1. SrCaSTe (space group R3m, #160), ε_[0001] = -2%, uniaxial: GGA-PBE energy relative to the unstrained cell 2.258 meV/atom, uniaxial stress, positive in tension -1.095 GPa
2. gaspéite (NiCO$_{3}$), +2% axial strain along [11$\bar{2}$0] at fixed cross-section: GGA-PBEsol largest spin moment on one atom 1.518 μB, energy relative to the unstrained cell 2.876 meV/atom, uniaxial stress, positive in tension 5.760 GPa; vs experimental value: NiCO3 (R-3c): ordered moment = 1.9 μB (for Ni, at 4.5 K, by neutron diffraction, on a powder)
3. CsRbMnH$_{6}$ (space group F$\bar{4}$3m, #216): GGA-PBE lowest optical phonon at the zone centre (negative if imaginary) 60.62 cm⁻¹
4. CsLuS2 (space group P63/mmc), -3% biaxial strain in the (0001) plane: GGA-PBEsol volume 25.5 Å³ per atom
5. BaCaSn$_{2}$O$_{6}$ (space group P4/mmm, #123): r²SCAN formation energy -2.43 eV per atom
6. AlYIn$_{2}$O$_{6}$ (space group P3m1, #156), under an applied pressure of 9 GPa: rSCAN electron effective mass 0.31 electron masses
7. 1T-HfSe$_{2}$, under an applied pressure of 3 GPa: B3LYP theoretical band gap 1.32 eV; vs experimental value: HfSe2 (P-3m1) at ambient pressure: band gap = 1.1 eV
8. CaCN2 (space group R-3m): GW (G₀W₀@PBE) theoretical smallest direct gap 6.138 eV
9. Na$_{2}$ScMnF$_{7}$ (space group Ima2, #46): r²SCAN magnetic moment 0.00 μB per atom
10. alpha-Li$_{3}$N, +1% equibiaxial strain in (0001): GGA-PBE lattice constant a 3.671 Å, lattice constant c 3.861 Å, density 1.284 g/cm³, mean distance to the nearest neighbour 2.025 Å, shortest distance from Li to its first shell of neighbours 1.930 Å, longest distance from Li to its first shell of neighbours 2.119 Å; vs experimental value: unstrained Li3N (P6/mmm): density = 1.27 g/cm³; unstrained Li3N (alpha, hexagonal, P6/mmm): a = 3.651, c = 3.872 Å (300 K, powder XRD)
11. Sb$_{2}$Ge$_{3}$O$_{9}$, 2D form, uniaxially strained in-plane by +1.5%, normal to a shortest lattice vector, remaining dimensions unchanged: DFT-LDA ionization energy 6.64 eV
12. Pb2SSe (space group P21/m), -2.4% uniaxial strain along [001]: GGA-PBE volume 28.3 Å³ per atom
13. CrSi2 (space group P6422), +1.2% uniaxial strain along [0001]: GGA-PBEsol lowest optical phonon at the zone centre (negative if imaginary) 204.6 cm⁻¹
14. KLaZr2O6 (space group Amm2): GGA-PBE volume 14.5 Å³ per atom
15. RbYS2 (space group R-3m), +2% biaxial strain in the (11-20) plane: GGA-PBE theoretical smallest direct gap 2.933 eV
16. SnSb$_{7}$ (space group R3m, #160), ε_[11$\bar{2}$0] = +0.5%, uniaxial: SevenNet-0 (machine-learned potential) volume 32.1 Å³ per atom